DFT results

Within Boltzmann equation in PET-MAD, on a structure that the potential relaxed and DFT didn't, IrSiAs (Pmn21) (temperature: 300) is found to have a fractional contribution of the wave-like channel to κ_ph at room temperature from the BTE using a machine-learning potential (MLP) of 0.09 %, a 4-phonon scattering normalised by total scattering for heat-transporting modes at room temperature (phonon Boltzmann equation, MLFF) of 3.6 %, a mean free path above which phonons carry half of the heat at room temperature (Boltzmann transport, machine-learned potential) of 105.9 nm, a lattice thermal conductivity κ_a at room temperature (Boltzmann transport, ML potential) of 29.05 W/m-K, a κ_L along b at room temperature (BTE, MLIP) of 25.07 W/m-K and a c-axis lattice thermal conductivity at room temperature from the Boltzmann transport equation with a machine-learned potential of 31.90 W/m-K. LiSc2Ag (F-43m) was studied in r2SCAN meta-GGA, where its mean atomic volume equals 19.1 Å^3/atom. Within HSE06 hybrid DFT, NbNOF6 (P-1) is found to have a theoretical bandgap of 5.23 eV. Within rev-vdW-DF2, Sn2Te3 (R-3m) is found to have a net spin moment of 0.00 μ_B/atom. Cu3Au3Nb2Se8 (P222) was studied in r2SCAN meta-GGA, where its r2SCAN BTE mean free path Λ_50 at 50% thermal conductivity accumulation at room temperature equals 85.9 nm, its average LTC at room temperature excluding isotope scattering, from r2SCAN Boltzmann transport calculations equals 1.05 W/m-K and its Γ_4ph/Γ_total of heat-carrying phonons at room temperature (r2SCAN, BTE) equals 21.2 %. The (211) facet of NaSr6Mg23 (Fm-3m) was studied in r2SCAN meta-GGA, where its E_surf equals 0.67 J/m2. K6O2Se (P-31m) was studied in BSE on r²SCAN, where its linear dichroism at the O 1s absorption edge equals 0.55 Mb and its BSE core-exciton binding energy of the first O K-edge peak equals -0.1 eV. Within r²SCAN, at 300 K with vibrations, 4H-silicon is found to have a r2SCAN volume at room temperature including vibrational effects of 20.27 Å^3/atom. As measured, Si (Fd-3m) has a volume of 20.02 Å³/atom (300 K, diffraction). Within PBE0, ordered CdSe0.75S0.25 (P-43m) is found to have a bandgap calculated with the PBE0 hybrid functional of 2.19 eV. Within r2SCAN meta-GGA, Ni2BeSi (Fm-3m) is found to have a net spin moment of 0.00 μ_B/atom. The (201) surface of Mo3B2 (P4/mbm) was studied in r2SCAN meta-GGA, where its E_surf equals 2.82 J/m2. Within r2SCAN meta-GGA, Sc3BN (R-3m) (remark: the magnetic order is undecided) is found to have a largest site-resolved magnetic moment of 0.09 μ_B, a saturation magnetic polarisation J_s of 0.03 T, an unsigned degree of spin polarisation at E_F of 3 % and a lowest energy among non-FM spin configurations, referenced to FM of 1 meV per magnetic atom.